First-principles data

Task: estimate the DFT-r2SCAN result for Ba₃LaLu₂ScO₉ (I4mm, no. 107).
Answer: formation energy from the elements -3.47 eV/atom

Task: estimate the DFT-HSE06 result for B₂₁O₂₄N₅ (C2, no. 5).
Answer: calculated direct gap Eg^dir 6.47 eV, crystal density 1.14 g cm⁻³ and E_hull (compound itself excluded from the hull) 27 meV atom⁻¹

Q: What does DFT-HSE06 give for Na3CrF6 (R-3)?
A: The formation energy from the elements is -3.01 eV/atom.

Q: What does DFT-r2SCAN give for Ti₂MnNi₃Sb₃ (Amm2, no. 38)?
A: The K0 is 127 GPa.

Task: estimate the isotropic Eliashberg theory in r2SCAN result for HgZn₁₀Tl (I4₁/amd, no. 141).
Answer: isotropic Eliashberg Tc 0.7 K

Task: estimate the DFT-r2SCAN result for HBO2 (P1).
Answer: electronic dielectric constant 2.71, min ω_opt(Γ) 189 cm^-1 and highest zone-centre vibrational frequency including the LO shift 3454 cm^-1

Q: What does r2SCAN+rVV10 give for ZB InP?
A: The modulus of elasticity in shear is 34 GPa and the E-modulus is 88 GPa.
As measured, InP (F-43m) has a shear modulus of 34.3 GPa (isotropic average of measured elastic constants) and a Young's modulus of 92 GPa (zincblende, single crystal, 300 K, any direction within (111) plane, derived from measured elastic constants, ultrasound velocity).

Q: What does r2SCAN+rVV10 give for the Fe₂HfGe (331) surface (Fm3̄m, no. 225) (ISPIN = 1)?
A: The surface energy γ is 3.15 J/m².

Task: estimate the DFT-r2SCAN result for Ni₃PtAl₄ (P4/mmm, no. 123).
Answer: calculated electronic band gap 0.00 eV

Q: What does Boltzmann equation in the hybrid HSE06 give for Zn₇O₆S (R3, no. 146) (temperature: 300)?
A: The average lattice thermal conductivity at 300 K from the Boltzmann transport equation (HSE06) is 21.96 W/m-K, the smallest eigenvalue of the HSE06 κl tensor at 300 K is 21.8 W/m-K, the max-to-min anisotropy ratio of the phonon thermal conductivity at 300 K from HSE06 BTE calculations is 1.02, the mode-averaged relative phonon linewidth ⟨Γ/ω⟩ (HSE06 + BTE, 300 K) is 1.16 % and the κC/(κP + κC) at 300 K (phonon BTE, HSE06) is 1.65 %.

Task: estimate the DFT-r2SCAN result for Sr₃Ti₃O₈ (Cmmm, no. 65) (remark: the magnetic order is undecided).
Answer: largest atomic magnetic moment 0.16 Bohr magnetons, magnetization 0.03 T, magnitude of the spin polarization at the Fermi level 54 % and energy change from FM to the most stable non-FM ordering 4 meV per magnetic atom

Task: estimate the Boltzmann equation in PET-MAD, on a structure that the potential relaxed and DFT didn't result for Fe3GaAlSi3 (P-1) (temperature: 300).
Answer: coherence fraction κC/κL at 300 K (MLIP, BTE) 4.00 %, τ_4ph⁻¹/τ_tot⁻¹ for heat-carrying phonons at T = 300 K (machine-learned potential, Boltzmann equation) 4.0 %, phonon mean free path at which the normalized cumulative κL reaches 0.5 (BTE with an MLFF, T = 300 K) 41.9 nm, lattice thermal conductivity κa at 300 K (Boltzmann transport, ML potential) 9.35 W/m-K, bb component of the lattice thermal conductivity tensor at 300 K (BTE with MLIP force constants) 9.15 W/m-K and lattice contribution to the c-axis thermal conductivity at 300 K from Boltzmann transport theory with a machine learning potential (MLP) 8.04 W/m-K